{"formula": "SrH (strontium monohydride)", "sg": "P4/nmm, no. 129", "xc": "vdW-DF3-opt2", "net magnetization [μB per atom]": 0.00}
{"formula": "NaTlTe", "sg": "P4/nmm, no. 129", "xc": "r²SCAN+rVV10, at 300 K with vibrations", "r2SCAN volume at room temperature including vibrational effects [Å³/atom]": 32.62}
{"formula": "Na5H(OH)4", "sg": "Cm", "xc": "r2SCAN", "ΔH_f [eV per atom]": -1.24}
{"formula": "ZrRe2", "sg": "P63/mmc", "xc": "isotropic Eliashberg theory in PBEsol", "T_c (isotropic Migdal–Eliashberg) [K]": 7.7, "experiment": "superconducting temperature 5.9 K (C14)"}
{"formula": "ThPdBi", "sg": "P-62m, no. 189", "xc": "r²SCAN+rVV10", "cell volume per atom [Å³/atom]": 25.1}
{"formula": "LiIn2AlF6", "sg": "Fm-3m, no. 225", "xc": "r2SCAN", "high-frequency dielectric constant": 3.43, "frequency of the lowest Γ-point optical mode [1/cm]": 30, "maximum phonon frequency ω_max at Γ (with NAC) [1/cm]": 580}
{"formula": "ZrCu2", "sg": "P6/mmm, no. 191", "xc": "a learned potential, quasi-harmonic to first order, on a structure that the potential relaxed and DFT didn't", "orientationally averaged coefficient of linear thermal expansion α at room temperature from a machine-learned interatomic potential [10⁻⁶/K]": 16.5, "average Grüneisen parameter at room temperature from a machine-learning potential": 2.31, "(∂P/∂T)_V at room temperature from a machine-learned interatomic potential [MPa/K]": 6.02, "linear thermal expansion coefficient along the a axis at room temperature from a machine-learning potential [10⁻⁶/K]": 2.6, "b-axis CTE at room temperature (ML potential) [10⁻⁶/K]": 2.6, "MLIP-predicted c-axis CTE at room temperature [10⁻⁶/K]": 44.2}
{"formula": "Hg3I", "sg": "P-62m", "xc": "r²SCAN+rVV10", "net magnetization [μB per atom]": 0.00}
{"formula": "Cs3PdClF4", "sg": "Cmcm, no. 63", "xc": "r²SCAN+rVV10", "calculated bandgap energy [eV]": 2.57}
{"formula": "VRe2B4", "sg": "Immm", "xc": "PBE", "spin polarization of the current (negative for minority spin) [%]": 0.0}
{"formula": "GeCl2 (germanium dichloride)", "sg": "Pnnm, no. 58", "xc": "rev-vdW-DF2", "net magnetization [μB per atom]": 0.00}
{"formula": "Li2CaSiO4 (lithium calcium silicate)", "sg": "I-42m, no. 121", "xc": "r²SCAN+rVV10", "cell volume per atom [Å³/atom]": 10.1, "experiment": "volume 10.33 Å³/atom (diffraction)"}